DFT results

When ZnInGaSnP<sub>4</sub> in I-4 is calculated with HSE06+D3, the atomic volume is 22.0 A^3/atom.
When LaAgOTe in P4/nmm is calculated with r2SCAN, the bulk modulus B<sub>0</sub> is 67 GPa.
When CuGaGeSiAs2P2 in P1 is calculated with r²SCAN with the gap of HSE06, with independent particles, the largest principal refractive index at 1550 nm is 3.58.
When YMgZn<sub>2</sub> in Fm-3m is calculated with phonons alone in r²SCAN, at 300 K, the mean free path of conduction electrons at 300 K with the r2SCAN meta-GGA is 12.2 nm.
When HgAl2Te4 in I-4 (carriers: both) is calculated with HSE06, the minimum eigenvalue of the electron effective mass tensor at the HSE06 level is 0.22 m_0, the largest principal electron effective mass (HSE06) is 0.37 m_0, the electron density-of-states effective mass (HSE06) is 0.46 m_0, the assured DOS mass m<sub>d</sub>* for electrons from HSE06 is 0.23 m_0, the electron Fermi-surface complexity factor calculated with the HSE06 hybrid functional is 2.4 and the assured N<sub>v</sub>*K* for electrons (HSE06) is 1.
When the (031) facet of MoPt<sub>2</sub> in Immm is calculated with r2SCAN, the γ<sub>surf</sub> is 2.42 J m-2.
We ran r2SCAN on CsKAs in R-3m and found that its calculated direct gap E<sub>g</sub>^dir is 0.65 eV.
We ran Boltzmann equation in r²SCAN+U on AgMnVO<sub>5</sub> in Pbam (temperature: 300) and found that its mean relative phonon linewidth at 300 K (BTE, r2SCAN+U) is 2.67 % and its coherence fraction κ<sub>C</sub>/κ<sub>L</sub> at 300 K (r2SCAN+U, BTE) is 16.34 %.
When the (201) surface of LuCuZnAs2 in P2/m is calculated with r2SCAN, the γ<sub>surf</sub> is 0.52 J m-2.
We ran r2SCAN on the (10-10) facet of VS (vanadium(II) sulfide) in P6<sub>3</sub>/mmc and found that its E<sub>vac</sub> − E<sub>VBM</sub> is 4.92 eV.
When NaSbTeSe in R3m is calculated with r²SCAN+rVV10, the magnetization M is 0.00 μB per atom.
We ran r2SCAN on GaAlO<sub>3</sub> in Pna2<sub>1</sub> and found that its bulk modulus B<sub>0</sub> is 213 GPa.
We ran r²SCAN+rVV10 on GeS (germanium(II) sulfide) in Cmcm and found that its atomic volume is 23.9 A^3/atom. Experiment gives GeS (Pnma) a volume of 20.54 Å³/atom (diffraction).
We ran r2SCAN on tetragonal diplatinum silicide and found that its hyperbolic bandwidth is 0.00 eV, its CIELAB chroma C*<sub>ab</sub> is 4, its color coordinate L* is 82, its CIE a* is 1, its CIE 1976 colour parameter b* is 3 and its smallest eigenvalue of the plasma frequency tensor is 6.19 eV.
When PbTi<sub>2</sub>SnW<sub>2</sub>O<sub>12</sub> in Pc is calculated with r2SCAN, the shear elastic modulus is 61 GPa and the Young's modulus (Y) is 156 GPa.
We ran r2SCAN on Co<sub>2</sub>AlSi<sub>2</sub> in P-3m1 and found that its bulk modulus B<sub>0</sub> is 197 GPa.